First-principles data

Measurements on ZnSe (P63mc) find a band gap of 2.8 eV (wurtzite, 0 K, direct). We ran HSE06@PBE on wurtzite ZnSe (space group #186) and found that its computed band gap is 2.43 eV. We ran PBE+D3(BJ) on monoclinic Hf₂ZrSe₃Te₃ (space group #8) and found that its density of states within about 0.2 eV of the Fermi level is 0.215 states/eV per atom. We ran GGA-PBEsol on trigonal YScO₃ (space group #156) and found that its formation energy is -3.58 eV per atom. We ran GGA-PBE on monoclinic Ta₄WHf₂C₇ (space group #8) and found that its computed band gap is 0.00 eV. We ran PET-OMat-S (machine-learned potential) on Li6CS (space group P-6m2) and found that its formation energy is -0.30 eV per atom. Experiment gives NiSi (Pnma) a = 5.182, b = 3.334, c = 5.619 Å (powder X-ray diffraction, on the paper's own axes) and a density of 5.86 g/cm³ (B31 (MnP type)). We ran GGA-PBEsol on MnP-type NiSi (space group Pnma) and found that its lattice constant a is 5.132 Å, its lattice constant b is 3.326 Å, its lattice constant c is 5.537 Å, its density is 6.098 g/cm³, its mean distance to the nearest neighbour is 2.265 Å and its shortest distance from Ni to another atom is 2.265 Å. When rhombohedral RuCo₂Ni₂Si₁₀ (space group #160) (+2.4% biaxial strain in the (0001) plane) is calculated with GGA-PBEsol, the volume is 13.5 Å³ per atom. We ran HSE on trigonal InBNP (space group #156) (on the lattice of GaBNP) and found that its computed smallest direct gap is 1.195 eV.